First-principles data

We ran PBE on marcasite-type FeSe2 [Pnnm] and found that its bulk modulus is 120 GPa. In experiments on it, the bulk modulus is 114.1 GPa (marcasite, single crystal, 298 K, third-order Birch-Murnaghan fit, K0' fixed at 4.6, single-crystal X-ray diffraction).

We ran PBEsol on ordered Mg0.75Zn0.25O [P4/mmm] and found that its bulk modulus is 167 GPa.

We ran PBEsol on Cd3SSe2 [P-3m1] and found that its bulk modulus is 75 GPa.

When double perovskite Cs2AgAsCl6 is calculated with PBE, the bulk modulus is 25 GPa.

We ran MACE-MPA-0 (machine-learned potential) on CaSrRu2O6 [Amm2] and found that its bulk modulus is 151 GPa.

We ran PBEsol on cubic BaTiO3 [Pm-3m] and found that its bulk modulus is 180 GPa. Experiment gives it a bulk modulus of 200 GPa (cubic perovskite).

We ran PET-OMat-S (machine-learned potential) on ordered Ga0.2Al0.8As [R3m] and found that its bulk modulus is 65 GPa.

We ran SevenNet-0 (machine-learned potential) on LiGaSSe [I2_12_12_1] and found that its bulk modulus is 35 GPa.

When InGaAlAs3 [P3m1] is calculated with PBEsol, the bulk modulus is 65 GPa.

When ordered Sn0.5Ge0.5O2 [Cmmm] is calculated with PET-OMat-S (machine-learned potential), the bulk modulus is 186 GPa.

We ran MACE-MPA-0 (machine-learned potential) on AgCuAl2S4 [I-4] and found that its bulk modulus is 67 GPa.

When Zn3SeTe2 [I-4m2] is calculated with PBE, the bulk modulus is 44 GPa.

We ran r²SCAN on rock-salt BaS [Fm-3m] and found that its bulk modulus is 44 GPa. When BaS (Fm-3m) is measured, the bulk modulus is 39.42 GPa (powder).

We ran PET-OMat-S (machine-learned potential) on rock-salt RbCl [Fm-3m] and found that its bulk modulus is 14 GPa. In experiments on it, the bulk modulus is 15.6 GPa (rocksalt, 293 K).

When PtCoAl2 [P4/mmm] is calculated with SevenNet-0 (machine-learned potential), the bulk modulus is 169 GPa.

We ran PET-OMat-S+D3(BJ) (machine-learned potential) on LiMg6InO8 [P4/mmm] and found that its bulk modulus is 154 GPa.

When RbKZn2F6 [P4/mmm] is calculated with SevenNet-l3i5 (machine-learned potential), the bulk modulus is 70 GPa.

When LiBr [F-43m] is calculated with PBE+D3, the bulk modulus is 23 GPa. In the lab, LiBr (Fm-3m) shows a bulk modulus of 24.1 GPa (ultrasonic).

We ran PBEsol on NiAl2 [Fm-3m] and found that its bulk modulus is 120 GPa.

We ran MACE-MPA-0 (machine-learned potential) on YScAlN3 [P3m1] and found that its bulk modulus is 190 GPa.

We ran PBE on Y2AlN3 [C2/m] (fixed Sc2AlN3 cell) and found that its bulk modulus is 358 GPa.

When ZrTi3NbN5 [I4mm] is calculated with MACE-MPA-0 (machine-learned potential), the bulk modulus is 258 GPa.

We ran PBE on Al3PAs2 [I-4m2] and found that its bulk modulus is 72 GPa.

When KNa4AgSb2 [R-3m] is calculated with SevenNet-0+D3(BJ) (machine-learned potential), the bulk modulus is 22 GPa.

We ran SevenNet-0 (machine-learned potential) on AuAlZr2O6 [Pmm2] and found that its bulk modulus is 94 GPa.

We ran EAM (force field) on FeCoNi2 [R-3m] and found that its bulk modulus is 159 GPa.

When Co3PdSi4 [R3] is calculated with PET-OMat-S (machine-learned potential), the bulk modulus is 199 GPa.

When Cs4BiVCl12 [R-3m] is calculated with MACE-MPA-0 (machine-learned potential), the bulk modulus is 5 GPa.

When zinc-blende GaN [F-43m] is calculated with GFN1-xTB (tight binding), the bulk modulus is 97 GPa. As measured, GaN (wurtzite, P63mc) has a bulk modulus of 195 GPa.

We ran SevenNet-l3i5 (machine-learned potential) on GaSbTe3 [Cc] and found that its bulk modulus is 13 GPa.

We ran MACE-MPA-0 (machine-learned potential) on Cr4GaAlB4 [Cmmm] and found that its bulk modulus is 221 GPa.

We ran PET-OMat-S (machine-learned potential) on CsRbGeI6 [F-43m] and found that its bulk modulus is 11 GPa.